Task: estimate the MACE-MPA-0 (machine-learned potential) result for HfTiFe2H2 (Amm2).
Answer: isotropic shear modulus μ (Hill approximation) 58.04 GPa and polycrystalline Young's modulus (Hill) 154.9 GPa

Q: What does GGA-PBE give for MgO (Fm-3m)?
A: The isotropic shear modulus μ (Hill approximation) is 117.3 GPa, the polycrystalline Young's modulus (Hill) is 280.1 GPa, the stiffness matrix element C11 is 274.6 GPa, the stiffness matrix element C12 is 91.39 GPa and the stiffness matrix element C44 is 138.4 GPa.
Measurements on MgO (Fm-3m) find a shear modulus of 132 GPa (298 K), a Young's modulus of 310 GPa (NaCl type, polycrystal), a C11 of 297 GPa (rocksalt, 298 K), a C12 of 95.08 GPa (NaCl type, single crystal, 298 K) and a C44 of 154.6 GPa (single crystal, 298 K).

Q: What does GGA-PBEsol give for cubic BZO (5 GPa)?
A: The isotropic shear modulus μ (Hill approximation) is 107.2 GPa, the polycrystalline Young's modulus (Hill) is 269.4 GPa, the stiffness matrix element C11 is 365.6 GPa, the stiffness matrix element C12 is 94.34 GPa and the stiffness matrix element C44 is 91.51 GPa.
Measurements on BaZrO3 (Pm-3m) at ambient pressure find a Young's modulus of 240.5 GPa (polycrystal, 96% dense, 298 K). Measurements on BaZrO3 (cubic perovskite, Pm-3m) at ambient pressure find a shear modulus of 103 GPa.

Task: estimate the DFT-LDA result for W2SeTe3 (P-6m2).
Answer: isotropic shear modulus μ (Hill approximation) 43.87 GPa, polycrystalline Young's modulus (Hill) 104.8 GPa, stiffness matrix element C11 170.2 GPa, stiffness matrix element C12 32.94 GPa and stiffness matrix element C13 19.49 GPa

Task: estimate the EAM (force field) result for CsCl-type cobalt aluminide.
Answer: isotropic shear modulus μ (Hill approximation) 30.34 GPa, polycrystalline Young's modulus (Hill) 84.51 GPa, stiffness matrix element C11 140.6 GPa, stiffness matrix element C12 126.8 GPa and stiffness matrix element C44 71.42 GPa
Experiment gives it a Young's modulus of 300 GPa (B2, 250 K).

Q: What does optB88-vdW give for InN (indium(III) nitride) (remark: doubtful)?
A: The isotropic shear modulus μ (Hill approximation) is 51.42 GPa, the polycrystalline Young's modulus (Hill) is 135.6 GPa, the stiffness matrix element C11 is 199.4 GPa, the stiffness matrix element C12 is 97.42 GPa, the stiffness matrix element C13 is 78.10 GPa and the stiffness matrix element C33 is 211.7 GPa.
In the lab, InN (P63mc) shows a C12 of 104 GPa (wurtzite, 300 K). In the lab, InN (P63mc) shows a C11 of 225 GPa (film, grazing-incidence inelastic x-ray scattering), a C13 of 108 GPa (film, grazing-incidence inelastic x-ray scattering) and a C33 of 265 GPa (film, grazing-incidence inelastic x-ray scattering).

Q: What does MACE-MPA-0 (machine-learned potential) give for Cr3InN (Pm-3m)?
A: The isotropic shear modulus μ (Hill approximation) is 67.06 GPa, the polycrystalline Young's modulus (Hill) is 170.0 GPa, the stiffness matrix element C11 is 203.2 GPa, the stiffness matrix element C12 is 81.06 GPa, the stiffness matrix element C44 is 71.37 GPa and the isotropic Poisson ratio (VRH) is 0.267.

Task: estimate the PET-OMAD-S+D3(BJ) (machine-learned potential) result for In5P2As2Sb (I-4m2).
Answer: isotropic shear modulus μ (Hill approximation) 24.52 GPa, polycrystalline Young's modulus (Hill) 64.65 GPa, stiffness matrix element C11 96.78 GPa, stiffness matrix element C12 30.88 GPa, stiffness matrix element C13 49.82 GPa and stiffness matrix element C33 79.94 GPa

Q: What does PET-OMat-S (machine-learned potential) give for HfZn2 (Fd-3m) (constrained to the HfCo2 lattice)?
A: The isotropic shear modulus μ (Hill approximation) is 116.9 GPa, the polycrystalline Young's modulus (Hill) is 305.2 GPa, the stiffness matrix element C11 is 411.8 GPa, the stiffness matrix element C12 is 185.7 GPa, the stiffness matrix element C44 is 119.6 GPa and the isotropic Poisson ratio (VRH) is 0.305.

Task: estimate the PET-OMat-S (machine-learned potential) result for CaHfNi2C2 (P-4m2).
Answer: isotropic shear modulus μ (Hill approximation) 47.42 GPa, polycrystalline Young's modulus (Hill) 126.4 GPa, stiffness matrix element C11 294.5 GPa, stiffness matrix element C12 78.80 GPa, stiffness matrix element C13 55.51 GPa and stiffness matrix element C33 195.7 GPa

Task: estimate the SevenNet-l3i5 (machine-learned potential) result for Cu2AlGaO4 (P-31m).
Answer: isotropic shear modulus μ (Hill approximation) 62.59 GPa, polycrystalline Young's modulus (Hill) 165.9 GPa, maximum zone-centre vibrational frequency of the computational cell 738.1 cm⁻¹ and total energy with respect to the P-3m1-ordered phase -4.768 meV atom⁻¹

Task: estimate the PET-MAD-S 1.6 (machine-learned potential) result for BAlSbAs (Cm).
Answer: isotropic shear modulus μ (Hill approximation) 48.40 GPa, polycrystalline Young's modulus (Hill) 119.0 GPa, maximum zone-centre vibrational frequency of the computational cell 575.9 cm⁻¹ and total energy minus that of the Pm configuration in which 50% of pairs are unlike -28.48 meV atom⁻¹

Task: estimate the PET-OMAD-S (machine-learned potential) result for InGa2P3 (P3m1).
Answer: isotropic shear modulus μ (Hill approximation) 36.60 GPa, polycrystalline Young's modulus (Hill) 93.87 GPa, stiffness matrix element C11 125.8 GPa, stiffness matrix element C12 46.40 GPa, stiffness matrix element C13 39.70 GPa and stiffness matrix element C33 143.8 GPa

Q: What does rev-vdW-DF2 give for ZnO (P42/mnm)?
A: The isotropic shear modulus μ (Hill approximation) is 32.26 GPa, the polycrystalline Young's modulus (Hill) is 89.13 GPa, the stiffness matrix element C11 is 143.7 GPa, the stiffness matrix element C12 is 99.00 GPa and the stiffness matrix element C13 is 113.9 GPa.
As measured, ZnO (P63mc) has a Young's modulus of 123.5 GPa (bulk reference value, conventional grain size). As measured, ZnO (wurtzite, P63mc) has a shear modulus of 43 GPa (single crystal, average computed from measured stiffnesses).

Q: What does GFN1-xTB (tight binding) give for SiC7 (P-43m)?
A: The isotropic shear modulus μ (Hill approximation) is 282.6 GPa, the polycrystalline Young's modulus (Hill) is 683.9 GPa, the stiffness matrix element C11 is 677.3 GPa, the stiffness matrix element C12 is 251.3 GPa and the stiffness matrix element C44 is 341.4 GPa.

Task: estimate the MACE-MPA-0 (machine-learned potential) result for Ba2SnPbO6 (P4/mmm).
Answer: isotropic shear modulus μ (Hill approximation) 66.91 GPa, polycrystalline Young's modulus (Hill) 168.6 GPa, stiffness matrix element C11 204.9 GPa, stiffness matrix element C12 80.84 GPa, stiffness matrix element C13 66.27 GPa and stiffness matrix element C33 217.0 GPa

Task: estimate the PET-OMat-S+D3(BJ) (machine-learned potential) result for Hf3Si3N8 (R-3m).
Answer: isotropic shear modulus μ (Hill approximation) 79.45 GPa, polycrystalline Young's modulus (Hill) 213.9 GPa, stiffness matrix element C11 342.7 GPa, stiffness matrix element C12 175.2 GPa, stiffness matrix element C13 151.2 GPa and stiffness matrix element C33 457.3 GPa

Task: estimate the MACE-MPA-0 (machine-learned potential) result for SrHfFe2Ga10 (Pmmm).
Answer: isotropic shear modulus μ (Hill approximation) 48.59 GPa and polycrystalline Young's modulus (Hill) 119.6 GPa

Q: What does PET-MAD-S 1.6 (machine-learned potential) give for In5P4Sb (Imm2)?
A: The isotropic shear modulus μ (Hill approximation) is 27.83 GPa, the polycrystalline Young's modulus (Hill) is 72.18 GPa, the isotropic Poisson ratio (VRH) is 0.297, the HV (empirical estimate) is 4.202 GPa, the speed of sound (longitudinal, polycrystalline) is 4.397 km/s and the transverse acoustic velocity vT in polycrystalline form is 2.364 km/s.

Q: What does r²SCAN+SOC give for B1 aluminum nitride?
A: The isotropic shear modulus μ (Hill approximation) is 243.3 GPa, the polycrystalline Young's modulus (Hill) is 565.4 GPa, the stiffness matrix element C11 is 476.6 GPa, the stiffness matrix element C12 is 179.6 GPa and the stiffness matrix element C44 is 338.7 GPa.
When AlN (P63mc) is measured, the shear modulus is 137 GPa (ceramic, 298 K) and the Young's modulus is 308 GPa (298 K).

Task: estimate the PET-OMat-S (machine-learned potential) result for Pb2GeSi (C2/m).
Answer: isotropic shear modulus μ (Hill approximation) 4.20 GPa and polycrystalline Young's modulus (Hill) 12.01 GPa

Task: estimate the DFT-LDA result for zinc-blende beryllium selenide.
Answer: isotropic shear modulus μ (Hill approximation) 56.52 GPa, polycrystalline Young's modulus (Hill) 138.5 GPa, stiffness matrix element C11 138.2 GPa, stiffness matrix element C12 57.00 GPa and stiffness matrix element C44 70.54 GPa

Task: estimate the GGA-PBE result for Ca2OsH6 (Fm-3m).
Answer: isotropic shear modulus μ (Hill approximation) 41.23 GPa, polycrystalline Young's modulus (Hill) 100.4 GPa, stiffness matrix element C11 124.0 GPa, stiffness matrix element C12 26.88 GPa and stiffness matrix element C44 36.96 GPa

Q: What does PET-MAD-S 1.6 (machine-learned potential) give for KI (potassium iodide) (P6_3/mmc) (1 GPa)?
A: The isotropic shear modulus μ (Hill approximation) is 7.10 GPa, the polycrystalline Young's modulus (Hill) is 18.66 GPa, the stiffness matrix element C11 is 21.42 GPa, the stiffness matrix element C12 is 13.72 GPa, the stiffness matrix element C13 is 13.00 GPa and the stiffness matrix element C33 is 29.14 GPa.
In the lab, KI (Fm-3m) at ambient pressure shows a Young's modulus of 14 GPa. In the lab, KI (NaCl structure, Fm-3m) at ambient pressure shows a shear modulus of 5.96 GPa (polycrystal, 298 K, Voigt-Reuss-Hill average of single-crystal constants, from single-crystal elastic constants).

Q: What does PET-OMAD-S (machine-learned potential) give for Al3PAs2 (Imm2)?
A: The isotropic shear modulus μ (Hill approximation) is 37.45 GPa, the polycrystalline Young's modulus (Hill) is 95.79 GPa, the isotropic Poisson ratio (VRH) is 0.279, the HV (empirical estimate) is 5.655 GPa, the speed of sound (longitudinal, polycrystalline) is 6.093 km/s and the transverse acoustic velocity vT in polycrystalline form is 3.375 km/s.

Q: What does PET-OMat-S+D3(BJ) (machine-learned potential) give for Al2PAs (P3m1)?
A: The isotropic shear modulus μ (Hill approximation) is 42.14 GPa, the polycrystalline Young's modulus (Hill) is 107.6 GPa, the stiffness matrix element C11 is 141.8 GPa, the stiffness matrix element C12 is 58.39 GPa, the stiffness matrix element C13 is 39.14 GPa and the stiffness matrix element C33 is 164.3 GPa.

Q: What does SevenNet-l3i5 (machine-learned potential) give for Sr2SnRuO6 (P4/mmm)?
A: The isotropic shear modulus μ (Hill approximation) is 70.48 GPa, the polycrystalline Young's modulus (Hill) is 183.2 GPa, the stiffness matrix element C11 is 256.4 GPa, the stiffness matrix element C12 is 128.2 GPa, the stiffness matrix element C13 is 92.33 GPa and the stiffness matrix element C33 is 240.3 GPa.

Q: What does GFN1-xTB (tight binding) give for GeSi5 (P3m1)?
A: The isotropic shear modulus μ (Hill approximation) is 44.38 GPa, the polycrystalline Young's modulus (Hill) is 113.0 GPa, the stiffness matrix element C11 is 149.2 GPa, the stiffness matrix element C12 is 53.86 GPa, the stiffness matrix element C13 is 46.14 GPa and the stiffness matrix element C33 is 156.5 GPa.

Q: What does rigid-ion Morse (force field) give for SnSiO4 (Pmma)?
A: The isotropic shear modulus μ (Hill approximation) is 22.04 GPa, the polycrystalline Young's modulus (Hill) is 61.48 GPa, the isotropic Poisson ratio (VRH) is 0.395, the speed of sound (longitudinal, polycrystalline) is 6.971 km/s, the transverse acoustic velocity vT in polycrystalline form is 2.909 km/s and the θD from elastic constants is 347.5 K.

Q: What does PET-OMAD-S (machine-learned potential) give for Tl2ClBr (Imma)?
A: The isotropic shear modulus μ (Hill approximation) is 6.63 GPa, the polycrystalline Young's modulus (Hill) is 18.04 GPa, the maximum zone-centre vibrational frequency of the computational cell is 128.3 cm⁻¹ and the total energy with respect to the R-3m-ordered phase is 3.126 meV atom⁻¹.

Task: estimate the rev-vdW-DF2 result for WMoTe4 (P-6m2).
Answer: isotropic shear modulus μ (Hill approximation) 32.06 GPa, polycrystalline Young's modulus (Hill) 76.00 GPa, stiffness matrix element C11 129.6 GPa, stiffness matrix element C12 28.65 GPa and stiffness matrix element C13 11.86 GPa

Task: estimate the PET-OMat-S (machine-learned potential) result for Co2ZrSi6 (P-3m1).
Answer: isotropic shear modulus μ (Hill approximation) 61.05 GPa, polycrystalline Young's modulus (Hill) 159.4 GPa, stiffness matrix element C11 207.7 GPa, stiffness matrix element C12 115.1 GPa, stiffness matrix element C13 83.81 GPa and stiffness matrix element C33 250.8 GPa